Calculated properties

* Al3InP4 in P-43m: GGA-PBE volume 22.1 Å³ per atom
* KO3Cl phase II in R3m: r²SCAN calculated band gap 5.59 eV [expt.: KO3Cl (P21/m): band gap 8.0 eV (reflection and photoemission yield spectra)]